Relaxed structures from a DFT study of Cr on Mo's site in MoTe2 (P63/mmc)

They can include metastable forms and reference structures, such as a clean host or a free molecule. Learned potentials proposed many of the starting structures, and made any amorphous part.

A periodic cell (CrMo17Te36), relaxed in r2SCAN+rVV10:
54
Lattice="10.6266 0 0 5.3133 9.2029 0 0 0 14.1809" pbc="T T T"
Te 3.546 4.077 1.745
Te 7.083 4.081 1.742
Te 5.314 7.135 1.747
Te 8.858 7.147 1.741
Te 12.396 7.144 1.743
Te 1.719 1.031 1.805
Te 5.313 1.008 1.752
Te 8.906 1.039 1.807
Te 10.625 4.03 1.81
Mo 3.543 2.039 3.545
Mo 7.07 2.047 3.545
Cr 10.625 2.031 3.544
Mo 5.31 5.086 3.545
Mo 8.83 5.11 3.546
Mo 12.413 5.105 3.546
Mo 7.081 8.14 3.545
Mo 14.164 8.141 3.545
Mo 10.622 8.155 3.545
Te 1.719 1.031 5.285
Te 5.314 1.008 5.338
Te 8.908 1.039 5.282
Te 10.625 4.031 5.283
Te 3.546 4.077 5.346
Te 7.083 4.08 5.35
Te 5.314 7.135 5.343
Te 8.858 7.147 5.35
Te 12.397 7.144 5.348
Te 3.539 2.029 8.841
Te 7.082 2.029 8.841
Te 10.624 2.03 8.844
Te 5.31 5.097 8.845
Te 8.853 5.097 8.841
Te 12.395 5.096 8.841
Te 7.081 8.166 8.842
Te 10.624 8.166 8.845
Te 14.166 8.166 8.841
Mo 1.775 1.012 10.636
Mo 5.316 1.015 10.636
Mo 8.857 1.012 10.636
Mo 3.543 4.077 10.636
Mo 7.089 4.078 10.636
Mo 10.629 4.081 10.635
Mo 8.856 7.147 10.636
Mo 12.403 7.146 10.636
Mo 5.316 7.15 10.636
Te 3.539 2.028 12.431
Te 7.083 2.029 12.43
Te 10.624 2.029 12.427
Te 5.311 5.096 12.427
Te 8.853 5.096 12.43
Te 12.395 5.095 12.43
Te 7.081 8.166 12.43
Te 10.624 8.165 12.427
Te 14.166 8.166 12.431

A periodic cell (CrMo17Te36, net moment 2 μB), relaxed in r2SCAN+rVV10 with forces of up to 0.25 eV/Å left:
54
Lattice="10.6266 0 0 5.3133 9.2029 0 0 0 14.1809" pbc="T T T"
Te 5.31 1.022 1.735
Te 7.097 4.1 1.738
Te 5.321 7.154 1.744
Te 8.889 7.17 1.676
Te 12.381 7.164 1.713
Te 1.742 1 1.812
Te 8.894 1.03 1.821
Te 3.538 4.093 1.757
Te 10.614 4.126 1.761
Mo 3.576 2.049 3.542
Mo 7.034 2.071 3.543
Cr 10.649 2.159 3.543
Mo 5.329 5.115 3.542
Mo 8.813 5.202 3.542
Mo 12.409 5.166 3.542
Mo 7.162 8.044 3.542
Mo 14.134 8.085 3.542
Mo 10.616 8.171 3.542
Te 1.742 1 5.273
Te 5.31 1.021 5.349
Te 8.894 1.029 5.265
Te 3.538 4.093 5.327
Te 7.098 4.099 5.346
Te 10.614 4.126 5.322
Te 5.321 7.153 5.34
Te 8.889 7.169 5.408
Te 12.381 7.164 5.37
Te 3.538 2.043 8.835
Te 7.084 2.042 8.836
Te 10.625 2.042 8.836
Te 5.311 5.109 8.841
Te 8.854 5.109 8.84
Te 12.396 5.109 8.837
Te 7.082 8.18 8.839
Te 10.627 8.182 8.845
Te 14.168 8.18 8.837
Mo 1.772 1.025 10.632
Mo 5.315 1.03 10.633
Mo 8.859 1.024 10.632
Mo 3.542 4.089 10.632
Mo 7.087 4.089 10.632
Mo 10.63 4.089 10.632
Mo 5.315 7.159 10.631
Mo 8.857 7.159 10.632
Mo 12.404 7.157 10.631
Te 3.538 2.043 12.429
Te 7.086 2.041 12.428
Te 10.625 2.042 12.428
Te 5.311 5.109 12.424
Te 8.855 5.108 12.423
Te 12.397 5.109 12.425
Te 7.083 8.178 12.425
Te 10.629 8.18 12.419
Te 14.169 8.178 12.426

A periodic cell (CrMo17Te36, charge -2, net moment 2 μB), relaxed in r2SCAN+rVV10:
54
Lattice="10.6266 0 0 5.3133 9.2029 0 0 0 14.1809" pbc="T T T"
Te 5.331 1.003 1.687
Te 7.078 4.098 1.748
Te 5.315 7.154 1.75
Te 8.873 7.17 1.734
Te 12.384 7.183 1.688
Te 1.782 1.019 1.774
Te 3.515 4.08 1.786
Te 10.624 4.096 1.782
Te 8.911 1.057 1.855
Mo 3.625 1.981 3.541
Mo 6.972 2.058 3.541
Cr 10.73 2.089 3.544
Mo 5.315 5.116 3.541
Mo 8.81 5.163 3.542
Mo 12.377 5.22 3.542
Mo 7.108 8.121 3.541
Mo 14.12 8.079 3.543
Mo 10.65 8.194 3.542
Te 8.911 1.056 5.23
Te 1.783 1.017 5.31
Te 3.515 4.081 5.297
Te 7.078 4.099 5.333
Te 10.625 4.096 5.303
Te 5.315 7.153 5.335
Te 8.873 7.17 5.348
Te 5.328 1.002 5.396
Te 12.386 7.184 5.395
Te 3.539 2.044 8.835
Te 7.084 2.044 8.836
Te 10.626 2.047 8.83
Te 5.307 5.11 8.828
Te 8.851 5.111 8.837
Te 12.394 5.11 8.833
Te 7.079 8.177 8.835
Te 10.624 8.181 8.836
Te 14.169 8.183 8.835
Mo 1.77 1.024 10.63
Mo 5.316 1.027 10.634
Mo 8.864 1.03 10.632
Mo 3.545 4.095 10.632
Mo 7.078 4.094 10.632
Mo 10.627 4.091 10.634
Mo 5.313 7.152 10.632
Mo 8.855 7.16 10.632
Mo 12.399 7.159 10.63
Te 3.538 2.044 12.43
Te 7.088 2.045 12.431
Te 10.628 2.044 12.434
Te 5.308 5.109 12.436
Te 8.85 5.111 12.428
Te 12.395 5.111 12.43
Te 7.08 8.179 12.428
Te 10.626 8.178 12.428
Te 14.168 8.181 12.427

A periodic cell (CrMo17Te36, charge -2, net moment 4 μB), relaxed in r2SCAN+rVV10:
54
Lattice="10.6266 0 0 5.3133 9.2029 0 0 0 14.1809" pbc="T T T"
Te 5.283 0.996 1.649
Te 5.318 7.131 1.736
Te 8.863 7.231 1.661
Te 12.38 7.191 1.714
Te 1.777 0.998 1.763
Te 8.902 1.046 1.85
Te 3.524 4.078 1.78
Te 7.143 4.072 1.822
Te 10.609 4.104 1.811
Mo 6.91 1.926 3.541
Mo 3.621 1.98 3.542
Cr 10.768 2.05 3.543
Mo 5.308 5.12 3.542
Mo 12.4 5.209 3.543
Mo 8.881 5.357 3.543
Mo 7.105 8.085 3.541
Mo 14.156 8.081 3.542
Mo 10.596 8.219 3.543
Te 8.902 1.045 5.233
Te 1.78 0.996 5.323
Te 3.524 4.079 5.305
Te 7.145 4.07 5.259
Te 10.609 4.104 5.276
Te 5.319 7.131 5.349
Te 5.284 0.997 5.435
Te 8.864 7.231 5.423
Te 12.383 7.192 5.372
Te 3.535 2.047 8.835
Te 7.085 2.046 8.833
Te 10.623 2.049 8.832
Te 5.31 5.107 8.83
Te 8.851 5.112 8.834
Te 12.393 5.111 8.829
Te 7.076 8.179 8.837
Te 10.625 8.182 8.842
Te 14.168 8.182 8.832
Mo 1.769 1.026 10.63
Mo 5.315 1.033 10.632
Mo 8.858 1.027 10.631
Mo 3.54 4.095 10.632
Mo 7.084 4.092 10.633
Mo 10.626 4.097 10.633
Mo 5.311 7.154 10.632
Mo 8.851 7.158 10.632
Mo 12.404 7.155 10.63
Te 3.536 2.047 12.429
Te 7.087 2.044 12.432
Te 10.624 2.047 12.43
Te 5.31 5.107 12.435
Te 8.851 5.112 12.432
Te 12.394 5.112 12.433
Te 7.077 8.18 12.425
Te 10.628 8.18 12.42
Te 14.167 8.181 12.43

A periodic cell (CrMo17Te36, charge -1, net moment 3 μB), relaxed in r2SCAN+rVV10:
54
Lattice="10.6266 0 0 5.3133 9.2029 0 0 0 14.1809" pbc="T T T"
Te 5.315 0.991 1.706
Te 8.885 7.161 1.682
Te 12.379 7.153 1.715
Te 1.767 0.975 1.792
Te 3.517 4.061 1.783
Te 7.084 4.081 1.754
Te 10.594 4.1 1.778
Te 5.318 7.139 1.751
Te 8.903 1.036 1.855
Mo 3.601 1.975 3.546
Mo 6.984 2.043 3.546
Cr 10.733 2.11 3.545
Mo 5.322 5.103 3.545
Mo 8.786 5.219 3.546
Mo 12.372 5.167 3.545
Mo 7.157 8.04 3.544
Mo 14.137 8.07 3.545
Mo 10.62 8.168 3.545
Te 8.904 1.034 5.236
Te 1.767 0.974 5.298
Te 3.517 4.062 5.307
Te 7.084 4.081 5.337
Te 10.594 4.099 5.313
Te 5.318 7.138 5.339
Te 5.314 0.989 5.385
Te 8.885 7.16 5.408
Te 12.381 7.152 5.376
Te 3.536 2.029 8.838
Te 7.083 2.029 8.839
Te 10.623 2.03 8.837
Te 5.306 5.094 8.84
Te 8.851 5.095 8.841
Te 12.392 5.095 8.837
Te 7.079 8.164 8.84
Te 10.625 8.168 8.846
Te 14.166 8.167 8.838
Mo 1.769 1.01 10.635
Mo 5.313 1.016 10.637
Mo 8.858 1.011 10.636
Mo 3.538 4.075 10.636
Mo 7.082 4.076 10.636
Mo 10.626 4.076 10.636
Mo 5.312 7.144 10.635
Mo 8.853 7.144 10.636
Mo 12.402 7.142 10.635
Te 3.535 2.028 12.434
Te 7.084 2.028 12.433
Te 10.623 2.028 12.434
Te 5.306 5.094 12.431
Te 8.851 5.095 12.43
Te 12.393 5.094 12.433
Te 7.079 8.164 12.43
Te 10.626 8.165 12.425
Te 14.166 8.165 12.432

A periodic cell (CrMo17Te36, charge +1, net moment 3 μB), relaxed in r2SCAN+rVV10 with forces of up to 0.11 eV/Å left:
54
Lattice="10.6266 0 0 5.3133 9.2029 0 0 0 14.1809" pbc="T T T"
Te 5.315 1.009 1.741
Te 7.09 4.084 1.733
Te 10.619 4.103 1.734
Te 5.318 7.12 1.728
Te 8.878 7.14 1.707
Te 12.382 7.152 1.72
Te 1.713 0.996 1.833
Te 8.915 1.016 1.834
Te 3.53 4.073 1.762
Mo 3.567 2.033 3.544
Mo 7.046 2.071 3.541
Cr 10.62 2.205 3.544
Mo 5.315 5.097 3.543
Mo 8.851 5.117 3.542
Mo 12.369 5.135 3.542
Mo 7.119 8.043 3.542
Mo 14.155 8.06 3.542
Mo 10.622 8.163 3.542
Te 1.712 0.998 5.255
Te 5.314 1.011 5.343
Te 8.913 1.018 5.252
Te 3.528 4.077 5.325
Te 7.09 4.085 5.351
Te 10.62 4.107 5.352
Te 5.317 7.123 5.358
Te 8.879 7.14 5.379
Te 12.381 7.154 5.366
Te 3.537 2.024 8.841
Te 7.085 2.023 8.842
Te 10.626 2.024 8.844
Te 8.854 5.093 8.846
Te 12.397 5.092 8.845
Te 7.083 8.162 8.845
Te 14.169 8.161 8.844
Te 5.311 5.091 8.85
Te 10.626 8.166 8.851
Mo 1.773 1.007 10.639
Mo 5.314 1.016 10.639
Mo 8.859 1.008 10.638
Mo 3.543 4.071 10.639
Mo 7.087 4.07 10.638
Mo 10.628 4.076 10.637
Mo 5.315 7.146 10.639
Mo 8.857 7.143 10.639
Mo 12.402 7.142 10.638
Te 3.536 2.027 12.436
Te 7.084 2.026 12.434
Te 10.623 2.027 12.431
Te 5.309 5.093 12.427
Te 8.853 5.095 12.428
Te 12.393 5.096 12.43
Te 7.081 8.165 12.432
Te 10.625 8.167 12.425
Te 14.166 8.165 12.432

A periodic cell (CrMo17Te36, charge +1, net moment 1 μB), relaxed in r2SCAN+rVV10:
54
Lattice="10.6266 0 0 5.3133 9.2029 0 0 0 14.1809" pbc="T T T"
Te 5.307 1.007 1.79
Te 3.537 4.076 1.79
Te 7.076 4.08 1.791
Te 5.309 7.137 1.788
Te 8.853 7.146 1.785
Te 12.39 7.145 1.792
Te 1.714 1.029 1.857
Te 8.901 1.035 1.857
Te 10.615 4.022 1.852
Mo 3.545 2.036 3.597
Mo 7.06 2.038 3.598
Cr 10.615 2.028 3.602
Mo 5.301 5.094 3.597
Mo 8.829 5.108 3.597
Mo 12.401 5.099 3.597
Mo 7.075 8.135 3.598
Mo 14.166 8.141 3.599
Mo 10.614 8.162 3.597
Te 1.718 1.029 5.326
Te 8.9 1.036 5.326
Te 10.617 4.026 5.328
Te 5.307 1.006 5.389
Te 3.538 4.076 5.388
Te 7.077 4.08 5.388
Te 5.31 7.136 5.393
Te 8.854 7.145 5.394
Te 12.39 7.144 5.387
Te 3.538 2.028 8.798
Te 7.083 2.028 8.797
Te 10.624 2.029 8.801
Te 5.31 5.097 8.802
Te 8.854 5.096 8.797
Te 12.394 5.096 8.797
Te 7.082 8.166 8.798
Te 10.625 8.166 8.802
Te 14.166 8.166 8.797
Mo 1.774 1.011 10.586
Mo 5.316 1.016 10.585
Mo 8.857 1.012 10.585
Mo 3.542 4.078 10.585
Mo 7.089 4.078 10.584
Mo 10.629 4.08 10.585
Mo 8.856 7.146 10.584
Mo 12.403 7.146 10.585
Mo 5.315 7.15 10.585
Te 3.54 2.031 12.387
Te 7.084 2.031 12.387
Te 10.625 2.031 12.385
Te 5.312 5.099 12.383
Te 8.855 5.098 12.386
Te 12.396 5.098 12.387
Te 7.083 8.167 12.387
Te 10.626 8.167 12.383
Te 14.168 8.168 12.387

A periodic cell (CrMo17Te36, net moment 2 μB), relaxed in r2SCAN+rVV10:
54
Lattice="10.6266 0 0 5.3133 9.2029 0 0 0 14.1809" pbc="T T T"
Te 1.783 0.98 1.725
Te 5.297 0.979 1.709
Te 3.525 4.063 1.75
Te 7.063 4.077 1.726
Te 5.31 7.14 1.73
Te 12.382 7.129 1.718
Te 8.855 7.16 1.694
Te 8.883 1.039 1.825
Te 10.582 4.021 1.826
Cr 10.772 1.925 3.535
Mo 3.555 1.996 3.534
Mo 6.976 2.049 3.533
Mo 5.31 5.091 3.534
Mo 12.405 5.116 3.535
Mo 8.766 5.186 3.534
Mo 7.093 8.134 3.533
Mo 10.615 8.148 3.533
Mo 14.152 8.1 3.533
Te 8.88 1.037 5.243
Te 10.581 4.021 5.244
Te 1.785 0.979 5.343
Te 3.527 4.064 5.32
Te 7.064 4.076 5.34
Te 5.31 7.139 5.336
Te 12.383 7.132 5.349
Te 5.298 0.979 5.357
Te 8.855 7.159 5.372
Te 3.543 2.033 8.834
Te 7.085 2.033 8.833
Te 10.626 2.033 8.832
Te 5.312 5.101 8.836
Te 8.856 5.099 8.832
Te 12.395 5.097 8.83
Te 7.083 8.168 8.836
Te 10.629 8.168 8.838
Te 14.169 8.17 8.83
Mo 1.774 1.015 10.627
Mo 5.318 1.016 10.628
Mo 8.86 1.014 10.627
Mo 3.543 4.081 10.628
Mo 7.089 4.082 10.628
Mo 10.63 4.081 10.627
Mo 8.859 7.146 10.627
Mo 12.405 7.145 10.627
Mo 5.314 7.151 10.627
Te 3.542 2.034 12.421
Te 7.086 2.033 12.422
Te 10.626 2.033 12.421
Te 5.312 5.101 12.418
Te 8.857 5.1 12.422
Te 12.394 5.098 12.424
Te 7.084 8.168 12.419
Te 10.629 8.167 12.417
Te 14.168 8.171 12.424

A periodic cell (CrMo17Te36, charge -1, net moment 3 μB), relaxed in r2SCAN+rVV10:
54
Lattice="10.6266 0 0 5.3133 9.2029 0 0 0 14.1809" pbc="T T T"
Te 5.337 0.964 1.651
Te 8.847 7.149 1.749
Te 12.364 7.202 1.654
Te 1.739 1.028 1.823
Te 8.829 0.999 1.775
Te 3.453 4.034 1.828
Te 7.046 4.065 1.754
Te 10.623 4.051 1.821
Te 5.278 7.126 1.751
Mo 3.703 1.881 3.545
Mo 6.987 2.002 3.545
Cr 10.503 1.96 3.545
Mo 5.284 5.091 3.545
Mo 8.79 5.117 3.545
Mo 12.341 5.326 3.545
Mo 7.058 8.109 3.546
Mo 14.097 8.106 3.546
Mo 10.642 8.185 3.546
Te 1.74 1.028 5.268
Te 8.828 0.999 5.316
Te 3.453 4.034 5.262
Te 10.623 4.049 5.266
Te 7.047 4.065 5.336
Te 5.277 7.125 5.341
Te 8.848 7.147 5.342
Te 5.336 0.964 5.439
Te 12.365 7.201 5.437
Te 3.528 2.048 8.84
Te 7.074 2.049 8.845
Te 10.615 2.049 8.842
Te 5.296 5.112 8.841
Te 8.842 5.112 8.839
Te 12.383 5.113 8.84
Te 7.069 8.183 8.838
Te 14.159 8.185 8.844
Te 10.61 8.181 8.851
Mo 1.762 1.026 10.637
Mo 5.302 1.032 10.639
Mo 8.849 1.03 10.638
Mo 3.53 4.095 10.638
Mo 7.073 4.098 10.638
Mo 10.615 4.098 10.639
Mo 5.305 7.162 10.637
Mo 8.838 7.159 10.638
Mo 12.391 7.16 10.637
Te 3.527 2.047 12.435
Te 7.075 2.049 12.432
Te 10.616 2.047 12.434
Te 5.296 5.113 12.435
Te 8.841 5.113 12.437
Te 12.384 5.113 12.436
Te 7.069 8.183 12.437
Te 10.61 8.179 12.425
Te 14.159 8.184 12.43

A periodic cell (CrMo17Te36, charge -1, net moment 1 μB), relaxed in r2SCAN+rVV10:
54
Lattice="10.6266 0 0 5.3133 9.2029 0 0 0 14.1809" pbc="T T T"
Te 5.282 0.984 1.711
Te 8.843 7.146 1.725
Te 12.353 7.14 1.714
Te 1.723 1.016 1.808
Te 8.848 1.012 1.819
Te 10.602 4.048 1.8
Te 3.518 4.07 1.763
Te 7.063 4.072 1.752
Te 5.291 7.137 1.75
Mo 3.587 2.018 3.546
Mo 6.975 2.026 3.545
Cr 10.593 2.025 3.546
Mo 5.294 5.094 3.545
Mo 8.796 5.141 3.545
Mo 12.4 5.151 3.545
Mo 7.082 8.099 3.546
Mo 14.107 8.081 3.546
Mo 10.601 8.16 3.546
Te 1.723 1.016 5.286
Te 8.848 1.011 5.272
Te 10.602 4.047 5.289
Te 3.518 4.071 5.329
Te 7.064 4.072 5.339
Te 5.291 7.136 5.341
Te 5.282 0.983 5.381
Te 8.844 7.145 5.366
Te 12.354 7.14 5.377
Te 3.525 2.046 8.841
Te 7.069 2.046 8.842
Te 10.61 2.046 8.84
Te 5.298 5.113 8.842
Te 8.841 5.112 8.841
Te 12.381 5.111 8.841
Te 7.068 8.182 8.841
Te 10.611 8.183 8.845
Te 14.154 8.183 8.84
Mo 1.757 1.027 10.637
Mo 5.301 1.029 10.639
Mo 8.845 1.028 10.637
Mo 3.53 4.094 10.637
Mo 7.072 4.094 10.637
Mo 10.614 4.093 10.638
Mo 5.301 7.162 10.637
Mo 8.842 7.161 10.637
Mo 12.388 7.161 10.636
Te 3.524 2.046 12.434
Te 7.072 2.045 12.434
Te 10.611 2.045 12.435
Te 5.298 5.113 12.433
Te 8.841 5.112 12.434
Te 12.382 5.112 12.433
Te 7.068 8.182 12.434
Te 10.613 8.179 12.43
Te 14.154 8.182 12.433

A periodic cell (CrMo17Te36, charge -1, net moment 5 μB), relaxed in r2SCAN+rVV10:
54
Lattice="10.6266 0 0 5.3133 9.2029 0 0 0 14.1809" pbc="T T T"
Te 5.308 0.959 1.629
Te 5.285 7.12 1.744
Te 8.846 7.196 1.669
Te 12.351 7.192 1.66
Te 1.753 1.002 1.821
Te 8.805 0.977 1.781
Te 3.461 4.038 1.827
Te 7.094 4.047 1.806
Te 10.595 4.068 1.846
Mo 3.711 1.887 3.545
Mo 6.942 1.923 3.546
Cr 10.537 1.937 3.545
Mo 5.289 5.103 3.546
Mo 8.823 5.306 3.546
Mo 12.353 5.323 3.547
Mo 7.1 8.058 3.546
Mo 14.099 8.075 3.545
Mo 10.601 8.189 3.547
Te 10.595 4.067 5.246
Te 1.754 1.002 5.27
Te 8.805 0.976 5.31
Te 3.462 4.037 5.265
Te 7.094 4.046 5.285
Te 5.286 7.119 5.348
Te 8.847 7.196 5.423
Te 12.354 7.194 5.433
Te 5.307 0.958 5.462
Te 3.525 2.05 8.84
Te 7.072 2.049 8.843
Te 10.612 2.051 8.84
Te 5.299 5.111 8.839
Te 8.841 5.113 8.839
Te 12.383 5.112 8.838
Te 7.066 8.184 8.841
Te 14.159 8.184 8.842
Te 10.611 8.182 8.855
Mo 1.759 1.03 10.636
Mo 5.301 1.037 10.638
Mo 8.847 1.029 10.637
Mo 3.53 4.096 10.637
Mo 7.074 4.097 10.638
Mo 10.615 4.099 10.638
Mo 5.302 7.16 10.637
Mo 8.836 7.159 10.637
Mo 12.394 7.158 10.636
Te 3.525 2.049 12.434
Te 7.074 2.048 12.433
Te 10.613 2.049 12.435
Te 5.298 5.111 12.436
Te 8.841 5.114 12.436
Te 12.384 5.113 12.436
Te 7.066 8.185 12.432
Te 10.613 8.18 12.419
Te 14.158 8.183 12.431

A periodic cell (CrMo37Te76, charge +1, net moment 3 μB), relaxed in r2SCAN+rVV10:
114
Lattice="-12.3977 -9.2029 0 -14.1688 6.1353 0 -7.0844 0 -14.1809" pbc="T T T"
Te -19.482 -5.065 -12.453
Te -10.654 -2.06 -12.476
Te -17.679 4.074 -12.474
Te -26.558 -5.107 -12.425
Te -23.014 -5.101 -12.445
Te -15.946 -5.105 -12.443
Te -28.335 -2.048 -12.45
Te -24.796 -2.04 -12.441
Te -21.259 -2.016 -12.441
Te -17.702 -2.021 -12.443
Te -14.163 -2.04 -12.429
Te -26.576 1.019 -12.431
Te -23.035 1.03 -12.434
Te -19.474 1.031 -12.436
Te -15.93 1.029 -12.441
Te -12.39 1.023 -12.446
Te -21.253 4.079 -12.441
Te -17.752 -8.178 -12.349
Te -8.803 1.024 -12.344
Mo -15.889 -7.134 -10.64
Cr -19.477 -6.964 -10.641
Mo -28.354 -4.088 -10.641
Mo -24.777 -4.077 -10.64
Mo -21.256 -4.055 -10.642
Mo -17.708 -4.056 -10.641
Mo -14.18 -4.088 -10.639
Mo -8.907 -1.137 -10.638
Mo -26.57 -1.033 -10.64
Mo -23.035 -1.011 -10.641
Mo -19.476 -1.011 -10.642
Mo -15.932 -1.008 -10.641
Mo -12.374 -1.02 -10.639
Mo -21.253 2.046 -10.641
Mo -14.162 2.038 -10.64
Mo -24.81 2.06 -10.639
Mo -17.696 2.059 -10.641
Mo -10.669 2.076 -10.641
Mo -19.43 5.001 -10.64
Te -17.756 -8.179 -8.931
Te -8.805 1.027 -8.935
Te -14.161 4.096 -8.856
Te -23.016 -5.1 -8.835
Te -19.482 -5.063 -8.829
Te -15.95 -5.102 -8.836
Te -12.407 -5.116 -8.847
Te -10.656 -2.061 -8.801
Te -28.339 -2.048 -8.831
Te -24.797 -2.039 -8.839
Te -21.258 -2.016 -8.841
Te -17.704 -2.02 -8.839
Te -14.165 -2.038 -8.849
Te -23.035 1.031 -8.845
Te -19.475 1.029 -8.846
Te -15.932 1.029 -8.84
Te -12.392 1.024 -8.832
Te -21.251 4.079 -8.838
Te -17.681 4.075 -8.806
Te -19.48 -7.158 -5.342
Te -15.941 -7.158 -5.344
Te -12.398 -7.158 -5.342
Te -24.796 -4.091 -5.342
Te -21.253 -4.088 -5.341
Te -17.71 -4.089 -5.34
Te -14.17 -4.089 -5.34
Te -10.624 -4.092 -5.341
Te -23.024 -1.023 -5.341
Te -19.482 -1.022 -5.341
Te -15.939 -1.023 -5.341
Te -12.396 -1.023 -5.34
Te -8.853 -1.021 -5.343
Te -5.311 -1.02 -5.342
Te -21.254 2.043 -5.341
Te -17.711 2.044 -5.341
Te -14.168 2.046 -5.342
Te -10.621 2.044 -5.344
Te -15.939 5.112 -5.339
Mo -14.169 -8.178 -3.546
Mo -23.026 -5.113 -3.546
Mo -19.482 -5.113 -3.545
Mo -15.94 -5.114 -3.545
Mo -12.398 -5.112 -3.546
Mo -8.856 -5.115 -3.543
Mo -24.797 -2.046 -3.546
Mo -21.256 -2.043 -3.543
Mo -17.711 -2.044 -3.544
Mo -14.169 -2.044 -3.544
Mo -10.625 -2.046 -3.546
Mo -7.084 -2.046 -3.546
Mo -19.483 1.022 -3.545
Mo -15.94 1.022 -3.545
Mo -12.396 1.024 -3.546
Mo -8.853 1.023 -3.544
Mo -5.312 1.025 -3.544
Mo -17.711 4.09 -3.544
Mo -14.169 4.09 -3.544
Te -21.255 -4.089 -1.751
Te -12.397 -1.021 -1.751
Te -8.854 -1.023 -1.751
Te -5.314 -1.021 -1.751
Te -17.711 2.045 -1.75
Te -10.627 2.045 -1.751
Te -15.938 -7.157 -1.746
Te -12.398 -7.157 -1.749
Te -24.796 -4.089 -1.747
Te -17.711 -4.09 -1.749
Te -14.168 -4.09 -1.749
Te -10.627 -4.089 -1.749
Te -7.085 -4.09 -1.749
Te -23.03 -1.024 -1.745
Te -19.483 -1.021 -1.749
Te -15.941 -1.021 -1.747
Te -14.169 2.045 -1.75
Te -7.083 2.046 -1.747
Te -15.94 5.116 -1.748

A periodic cell (CrMo37Te76, net moment 2 μB), relaxed in r2SCAN+rVV10:
114
Lattice="-12.3977 -9.2029 0 -14.1688 6.1353 0 -7.0844 0 -14.1809" pbc="T T T"
Te -10.657 -2.065 -12.472
Te -17.674 4.074 -12.471
Te -26.555 -5.11 -12.42
Te -23.01 -5.105 -12.438
Te -19.476 -5.056 -12.437
Te -15.942 -5.105 -12.44
Te -28.331 -2.049 -12.446
Te -24.791 -2.042 -12.435
Te -21.257 -2.012 -12.442
Te -17.699 -2.018 -12.445
Te -14.163 -2.041 -12.422
Te -26.574 1.016 -12.429
Te -23.033 1.03 -12.434
Te -19.474 1.032 -12.427
Te -15.929 1.029 -12.437
Te -12.392 1.019 -12.446
Te -21.251 4.081 -12.433
Te -17.744 -8.181 -12.349
Te -8.807 1.021 -12.343
Mo -15.883 -7.139 -10.635
Cr -19.466 -6.98 -10.635
Mo -28.35 -4.09 -10.635
Mo -24.774 -4.082 -10.635
Mo -14.175 -4.094 -10.635
Mo -21.263 -4.039 -10.636
Mo -17.687 -4.042 -10.636
Mo -8.915 -1.139 -10.634
Mo -26.564 -1.034 -10.635
Mo -23.025 -1.008 -10.635
Mo -19.473 -1.018 -10.637
Mo -15.938 -1.008 -10.636
Mo -12.374 -1.02 -10.634
Mo -21.257 2.047 -10.636
Mo -14.156 2.033 -10.635
Mo -24.809 2.053 -10.635
Mo -17.689 2.062 -10.636
Mo -10.672 2.063 -10.635
Mo -19.418 5.002 -10.636
Te -17.743 -8.183 -8.923
Te -8.806 1.022 -8.928
Te -14.157 4.092 -8.851
Te -23.01 -5.104 -8.833
Te -19.476 -5.055 -8.835
Te -15.942 -5.105 -8.83
Te -12.403 -5.12 -8.841
Te -10.657 -2.066 -8.798
Te -28.331 -2.049 -8.825
Te -24.791 -2.042 -8.836
Te -21.255 -2.012 -8.83
Te -17.7 -2.017 -8.828
Te -14.164 -2.041 -8.847
Te -23.032 1.029 -8.837
Te -19.473 1.029 -8.845
Te -15.929 1.028 -8.834
Te -12.391 1.018 -8.823
Te -21.249 4.08 -8.838
Te -17.675 4.072 -8.801
Te -19.481 -7.158 -5.344
Te -15.941 -7.158 -5.344
Te -12.398 -7.158 -5.342
Te -24.796 -4.091 -5.341
Te -21.254 -4.088 -5.342
Te -17.71 -4.09 -5.343
Te -14.169 -4.089 -5.341
Te -10.626 -4.092 -5.342
Te -23.026 -1.023 -5.341
Te -19.482 -1.022 -5.342
Te -15.939 -1.023 -5.342
Te -12.398 -1.024 -5.341
Te -8.854 -1.021 -5.344
Te -5.312 -1.021 -5.343
Te -21.254 2.044 -5.343
Te -17.711 2.044 -5.341
Te -14.168 2.047 -5.343
Te -10.622 2.044 -5.346
Te -15.939 5.112 -5.339
Mo -14.17 -8.179 -3.545
Mo -23.025 -5.114 -3.546
Mo -19.482 -5.113 -3.546
Mo -15.94 -5.113 -3.545
Mo -12.398 -5.113 -3.545
Mo -8.857 -5.114 -3.544
Mo -24.797 -2.046 -3.544
Mo -21.255 -2.043 -3.544
Mo -17.711 -2.045 -3.545
Mo -14.17 -2.045 -3.544
Mo -10.626 -2.046 -3.546
Mo -7.084 -2.047 -3.547
Mo -19.483 1.023 -3.545
Mo -15.939 1.022 -3.545
Mo -12.397 1.024 -3.547
Mo -8.854 1.023 -3.545
Mo -5.313 1.024 -3.544
Mo -17.711 4.09 -3.544
Mo -14.169 4.09 -3.543
Te -21.252 -4.09 -1.75
Te -15.938 -7.158 -1.745
Te -12.397 -7.158 -1.747
Te -24.794 -4.091 -1.746
Te -17.71 -4.091 -1.748
Te -14.167 -4.091 -1.747
Te -10.626 -4.09 -1.747
Te -7.084 -4.091 -1.748
Te -23.029 -1.024 -1.744
Te -19.482 -1.022 -1.748
Te -15.94 -1.022 -1.747
Te -12.396 -1.022 -1.749
Te -8.854 -1.023 -1.749
Te -5.314 -1.022 -1.749
Te -17.71 2.044 -1.749
Te -14.167 2.044 -1.747
Te -10.626 2.044 -1.75
Te -7.083 2.046 -1.747
Te -15.94 5.115 -1.746
